Calculated properties

hybrid DFT (HSE06) gives tetragonal Ga2GeSe (I-42d) a volume per atom of 24.0 Å³/atom. DFT (r2SCAN) predicts that tetragonal Zr2OsPtSb2 (P-4m2) has a volume per atom of 21.4 Å³/atom. r²SCAN+rVV10 gives hexagonal Al5Nb3O12 (P63/mmc) a volume per atom of 9.8 Å³/atom. DFT (r2SCAN) gives rhombohedral GaO(OH) (R3m) a volume per atom of 8.8 Å³/atom. In experiments on GaO(OH) (Pnma), the volume is 8.22 Å³/atom (293 K, diffraction). hybrid DFT (HSE06) predicts that trigonal In2TeO6 (P312) has a volume per atom of 12.3 Å³/atom. r²SCAN+rVV10 gives tetragonal In5Bi3 (I4/mcm) a volume per atom of 28.2 Å³/atom. DFT (r2SCAN) predicts that ternary skutterudite Ge3Ir2Se3 has a volume per atom of 19.9 Å³/atom. DFT (PBEsol) gives cubic Li2CoZnH6 (Fm-3m) a volume per atom of 7.4 Å³/atom. HSE06+D3 gives tetragonal CuAuAl2Te4 (I-4) a volume per atom of 27.4 Å³/atom. r²SCAN+U+rVV10 predicts that rhombohedral CrMoF6 (R-3) has a volume per atom of 12.3 Å³/atom. r²SCAN+rVV10 predicts that trigonal WS2 (P31m) has a volume per atom of 18.5 Å³/atom. Measurements on WS2 (R3m) find a volume of 17.74 Å³/atom (diffraction). DFT (r2SCAN) gives Fe4CoNi2 (R-3m) a volume per atom of 11.4 Å³/atom. DFT (r2SCAN) gives wurtzite BeTe a volume per atom of 22.6 Å³/atom. DFT (r2SCAN) gives rhombohedral Be5Ga2N2S5 (R3m) a volume per atom of 13.3 Å³/atom. DFT (r2SCAN) predicts that rhombohedral KInSnP2 (R3m) has a volume per atom of 28.6 Å³/atom. r²SCAN+U predicts that TaVO5 (Cc) has a volume per atom of 14.3 Å³/atom. Experiment gives TaVO5 (Pnma) a volume of 16.19 Å³/atom (diffraction).